First-principles data

AM05 predicts that rock-salt RbF has a mean atomic volume of 23 Å^3/atom. When it is measured, the volume is 22.43 Å³/atom (diffraction). r²SCAN gives AuNaC$_2$ (P4/mmm) (-1% (001) biaxial strain) a mean atomic volume of 18 Å^3/atom.